monoclinic CsRbPb2STe2 (space group #8), under +1.8% shear between [001] and [010] by HSE06 hybrid DFT → calculated lowest direct band-gap energy E_dir 1.821 eV
tetragonal AgGa3As2Se2 (space group #115), +1.2% (110) biaxial strain by HSE06 hybrid DFT → calculated lowest direct band-gap energy E_dir 0.824 eV, ΔE vs. the undeformed cell 1.864 meV per atom, average in-plane stress (tensile positive) 1.019 GPa
half-Heusler ScPtSb (space group #216) by GGA-PBEsol → calculated lowest direct band-gap energy E_dir 0.890 eV
orthorhombic InAl3PAs3 (space group #25), under uniaxial strain of -2% in the [010] direction by GGA-PBEsol → calculated lowest direct band-gap energy E_dir 1.114 eV
LiNbO3-type ZnTiO3 (space group R3c), -1.5% uniaxial strain along [0001] by PBEsol+U → calculated lowest direct band-gap energy E_dir 3.476 eV; vs measured: unstrained ZnTiO3 (R-3): band gap 3.06 eV
tetragonal Pb2ZnSeTe2 (space group #119) by TASK → calculated lowest direct band-gap energy E_dir 1.925 eV
cubic VPtGa (space group #216) by TPSSh → calculated lowest direct band-gap energy E_dir 0.942 eV
rock-salt cadmium sulfide, +2% (001) biaxial strain by SCAN+rVV10 → calculated lowest direct band-gap energy E_dir 2.094 eV; vs measured: unstrained CdS (P63mc): band gap 2.4 eV (bulk)
monoclinic Ag2HgSiSTe3 (space group #8) by GGA-PBEsol → calculated lowest direct band-gap energy E_dir 0.321 eV
orthorhombic GaBNP (space group #26) by GGA-PBEsol → calculated lowest direct band-gap energy E_dir 0.468 eV
alpha-PbO2-type magnesium fluoride by HSE06 hybrid DFT → calculated lowest direct band-gap energy E_dir 9.707 eV; vs measured: MgF2 (P42/mnm): band gap 12.2 eV
orthorhombic Ag2HgSnS2Se2 (space group #42), +2.4% (001) biaxial strain by PBEsol0 → calculated lowest direct band-gap energy E_dir 1.076 eV
Ca4ZnCdAs4 (space group Cm) by HSE06 hybrid DFT → calculated lowest direct band-gap energy E_dir 1.702 eV
trigonal bismuth oxysulfide (space group #164), -1% (0001) biaxial strain by SOGGA11 → calculated lowest direct band-gap energy E_dir 2.164 eV
rhombohedral ordered Cd0.75Hg0.25S (space group #160) by r2SCAN0 → calculated lowest direct band-gap energy E_dir 2.340 eV
orthorhombic Cs2SiP2 (space group #72), lattice parameters set to Cs2GeP2 values by MS-PBEl → calculated lowest direct band-gap energy E_dir 2.212 eV
Rb3SeO4H (space group P-43m) by GGA-PBEsol → calculated lowest direct band-gap energy E_dir 2.816 eV
MgBeC4 (space group Cmmm) by GGA-PBEsol → calculated lowest direct band-gap energy E_dir 2.402 eV
orthorhombic silver iodide (space group #67) by evGW0@r2SCAN → calculated lowest direct band-gap energy E_dir 3.825 eV; vs measured: AgI (wurtzite, P63mc): band gap 2.8 eV (300 K)
trigonal Sc3In2GaN6 (space group #156), under +1.12% shear between [1-100] and [0001] by r2SCAN meta-GGA → calculated lowest direct band-gap energy E_dir 1.614 eV
Li2TlBiI4Br2 (space group P1) by DD-PBE0 → calculated lowest direct band-gap energy E_dir 3.741 eV
monoclinic KO3Cl (space group P21/m) by HSE06 hybrid DFT → calculated lowest direct band-gap energy E_dir 7.478 eV; vs measured: band gap 8.0 eV (reflection and photoemission yield spectra)
orthorhombic germanium dioxide (space group #72) by DD-PBE0+SOC → calculated lowest direct band-gap energy E_dir 7.303 eV; vs measured: GeO2 (rutile, P42/mnm): band gap 4.6 eV
triclinic Ag2TlGaSSe3 (space group #1) by HSE06 hybrid DFT → calculated lowest direct band-gap energy E_dir 0.817 eV, mh* (harmonic average over directions) 0.260 m0